Computed values

[DFT (PBEsol)] Cu3AuAg6 (C2): cell volume per atom = 15.2 Å3/atom
[BEEF-vdW] Zn3Cd3Te2S2Se2 (Cm): cell volume per atom = 27.9 Å3/atom
[DFT (PBEsol)] ZnCoMn2 (P4mm) (remark: doubtful): cell volume per atom = 11.4 Å3/atom
[DFT (PBEsol)] In2Ti4Hf2C (I4/mmm): cell volume per atom = 17.1 Å3/atom
[DFT (PBEsol)] Ni2PdCo2 (R-3m): cell volume per atom = 11.4 Å3/atom
[PET-OMAD-S (machine-learned potential)] HfSnS3 (Pnma): cell volume per atom = 22.9 Å3/atom [observed: volume 23.42 Å³/atom (diffraction)]
[MACE-MPA-0+D3(BJ) (machine-learned potential)] Zr3Sr2O8 (C2/m): cell volume per atom = 15.6 Å3/atom
[r2SCAN meta-GGA] ordered KI1.5Br0.5 (C2/m): cell volume per atom = 48.0 Å3/atom
[PET-OMat-S (machine-learned potential)] rutile (TiO2): cell volume per atom = 10.7 Å3/atom [observed: volume 10.39 Å³/atom (300 K, diffraction)]
[r2SCAN meta-GGA] Ti2NbIn (Fm-3m): cell volume per atom = 17.9 Å3/atom
[PET-MAD-S 1.6 (machine-learned potential)] Cs4N6BrCl (Cmmm): cell volume per atom = 27.0 Å3/atom
[r2SCAN meta-GGA] TlInSc2O4 (Cm): cell volume per atom = 17.4 Å3/atom
[MS-B86bl] Zn2PN3 (Cmc2_1): cell volume per atom = 10.7 Å3/atom
[PET-OMat-S+D3(BJ) (machine-learned potential)] ordered In0.75Ga0.25As (Amm2): cell volume per atom = 28.7 Å3/atom
[r2SCAN meta-GGA] cubic TiSrO3: cell volume per atom = 12.0 Å3/atom [observed: volume 11.91 Å³/atom (diffraction)]
[PET-OMAD-S (machine-learned potential)] TiNb3Al6Pt6 (Pmm2): cell volume per atom = 15.4 Å3/atom
[vdW-DF-cx] La2IrAg (R-3m): cell volume per atom = 28.0 Å3/atom
[DFT (PBEsol)] ordered LaAl0.5Ga0.5O3 (P2_1/c): cell volume per atom = 11.2 Å3/atom
[PET-MAD-S 1.6+D3(BJ) (machine-learned potential)] Sn4CdHg3Se8 (R3m): cell volume per atom = 29.8 Å3/atom
[r²SCAN+D3(BJ)] InClBr2 (P1): cell volume per atom = 30.0 Å3/atom
[MACE-MPA-0 (machine-learned potential)] MgYSn2 (I4/mmm): cell volume per atom = 25.2 Å3/atom
[r2SCAN meta-GGA] BiIn5Au6 (R32): cell volume per atom = 22.9 Å3/atom
[r2SCAN meta-GGA] Y4ZnC2Bi (P-6m2): cell volume per atom = 21.9 Å3/atom
[r2SCAN meta-GGA] Tl2SeBr6 (I4/m): cell volume per atom = 31.8 Å3/atom
[mBEEF] Hf3Zr3CoAl2 (P-62m): cell volume per atom = 19.3 Å3/atom
[r2SCAN meta-GGA] Ti4MoBi (C2/m): cell volume per atom = 17.7 Å3/atom
[r2SCAN meta-GGA] ordered Cd0.25Zn0.75S0.5Se0.5 (Cm): cell volume per atom = 22.5 Å3/atom
[SevenNet-l3i5 (machine-learned potential)] RuBa2NaO6 (Fm-3m): cell volume per atom = 14.6 Å3/atom
[PET-OMAD-S (machine-learned potential)] AuRhZr (I4mm): cell volume per atom = 17.1 Å3/atom
[DFT (PBEsol)] Ni2Pt2Pd2Fe3 (Cm): cell volume per atom = 12.9 Å3/atom
[DFT (PBEsol)] Pd3Mg2Sb (P-3m1): cell volume per atom = 16.4 Å3/atom
[r2SCAN meta-GGA] ordered Ti4Al0.5Ga2.5 (C2/m): cell volume per atom = 15.6 Å3/atom